Simulation summary

Calculations on ReSnS<sub>3</sub>Se [P3m1, #156] (pressurized to 1.5 GPa) with DFT (PBE) yield a magnetic moment of 0.15 μB per atom.
With DFT (PBEsol), we obtain for VTiO<sub>4</sub> [Pc, #7] (uniaxial ε_[010] = -2.25%, ε<sub>⊥</sub> = 0) a magnetic moment of 0.17 μB per atom.
Calculations on Ni<sub>3</sub>CoFe<sub>2</sub>B<sub>6</sub> [Amm2, #38] ((010) in-plane biaxial strain of -2.25%, no out-of-plane cell relaxation) with revTPSS yield a magnetic moment of 0.21 μB per atom.
With r2SCAN meta-GGA, we obtain for CoNiCu2 [Pmm2] (+1.5% uniaxial strain along [001], other dimensions held) a magnetic moment of 0.59 μB per atom.
With r2SCAN meta-GGA, we obtain for Ti3Ag [Pm-3m] (+2% biaxial strain in the (001) plane) (remark: doubtful) a magnetic moment of 0.29 μB per atom.
Calculations on Mn<sub>2</sub>P<sub>2</sub>S<sub>3</sub>Se<sub>3</sub> [R3, #146] (-0.5% isotropic strain within the (0001) plane) with vdW-DF-cx yield a magnetic moment of 0.00 μB per atom.
Calculations on Ba2SrIrO6 [Fm-3m] with r2SCAN meta-GGA (remark: not the ground state) yield a magnetic moment of 0.00 μB per atom.
Calculations on FeScBi<sub>2</sub>O<sub>6</sub> [R3, #146] (+2% isotropic strain within the (11-20) plane) with DFT (PBEsol) yield a magnetic moment of 0.50 μB per atom.
Calculations on SrFe2ZrO6 [R32] with HSEsol yield a magnetic moment of 0.00 μB per atom.
With DFT (PBEsol), we obtain for CrSr<sub>2</sub>GeO<sub>6</sub> [Fm-3m, #225] a magnetic moment of 0.20 μB per atom.
With DFT (PBEsol), we obtain for Fe<sub>3</sub>MnB<sub>4</sub> [Pm, #6] (-2% isotropic strain within the (001) plane) a magnetic moment of 0.68 μB per atom.
Calculations on Ni<sub>3</sub>LuSr<sub>2</sub>O<sub>8</sub> [P4/mmm, #123] with r2SCAN meta-GGA yield a magnetic moment of 0.17 μB per atom.
With DFT (PBE), we obtain for MnB2 [P6/mmm] a magnetic moment of 0.00 μB per atom. Measurements on MnB2 (P6/mmm) find a saturation moment per atom of 0.0833 μB (AlB2 type, bulk magnetic measurements).
With TASK, we obtain for BiMnNa [P4/nmm, #129] (+1.5% isotropic strain within the (110) plane) a magnetic moment of 0.00 μB per atom.
With PBE+U, we obtain for CrLi<sub>3</sub>P<sub>2</sub>O<sub>8</sub> [C2/m, #12] a magnetic moment of 0.21 μB per atom.
Calculations on BaFeCO2 [P4/mmm] with LAK yield a magnetic moment of 0.38 μB per atom.
With vdW-DF-cx, we obtain for HfMn3Fe3SiGe5 [P2] (+1.6% biaxial strain in the (100) plane) a magnetic moment of 0.74 μB per atom.
Calculations on an ultrathin sheet of CrBr<sub>3</sub> (chromium(III) bromide) with RPBE yield a magnetic moment of 0.75 μB per atom.
With DFT (PBE), we obtain for L21 AlCo<sub>2</sub>Cr (+2.4% isotropic strain within the (001) plane) a magnetic moment of 0.75 μB per atom. Experimentally, unstrained AlCo2Cr (Fm-3m) has a saturation moment per atom of 0.388 μB (at 4.2 or 5 K).
Calculations on an ultrathin sheet of CrSBr (chromium sulfur bromide) (+2.4% in-plane uniaxial strain perpendicular to the shortest lattice vector) with r2SCAN meta-GGA yield a magnetic moment of 1.00 μB per atom.
With DFT-LDA, we obtain for ReZrS<sub>4</sub> [P-6m2, #187] a magnetic moment of 0.00 μB per atom.
Calculations on AlNiCu<sub>2</sub> [Fm-3m, #225] (with the lattice vectors of Cu<sub>2</sub>NiSn) with optB88-vdW yield a magnetic moment of 0.00 μB per atom.
Calculations on Sn<sub>2</sub>Ag<sub>3</sub>Co<sub>3</sub> [R3m, #160] with DFT-LDA yield a magnetic moment of 0.37 μB per atom.
Calculations on Co<sub>21</sub>Hf<sub>2</sub>B<sub>6</sub> [Fm-3m, #225] with DFT (PBE) yield a magnetic moment of 0.68 μB per atom.
Calculations on SmYAu2Bi4 [P4mm] with DFT (PBEsol) yield a magnetic moment of 0.70 μB per atom.
With BLYP, we obtain for PdFe [P4/mmm] a magnetic moment of 1.49 μB per atom. When Fe0.5Pd0.5 (alloy, Fm-3m) is measured, the saturation moment per atom is 1.586 μB.
With DFT-LDA, we obtain for GaCr<sub>3</sub>P [Pm-3m, #221] a magnetic moment of 1.26 μB per atom.
Calculations on Li2MnFeO4 [P2] (-1.5% biaxial strain in the (001) plane) with DFT (PBEsol) yield a magnetic moment of 0.00 μB per atom.
With RPBE, we obtain for Fe<sub>2</sub>SeTe [C222, #21] a magnetic moment of 0.00 μB per atom.
With DFT-LDA, we obtain for MnBi [P63/mmc] (at 3 GPa) a magnetic moment of 1.39 μB per atom. In experiments on MnBi (low-temperature phase, P63/mmc) at ambient pressure, the saturation moment per atom is 1.98 μB.
With DFT (PBE), we obtain for Mn<sub>3</sub>SeTe<sub>2</sub> [Imm2, #44] a magnetic moment of 2.46 μB per atom.
With TPSS, we obtain for L12 MnNi<sub>3</sub> [Pm-3m, #221] a magnetic moment of 1.21 μB per atom. As measured, it has a saturation moment per atom of 1.02 μB (atomically ordered).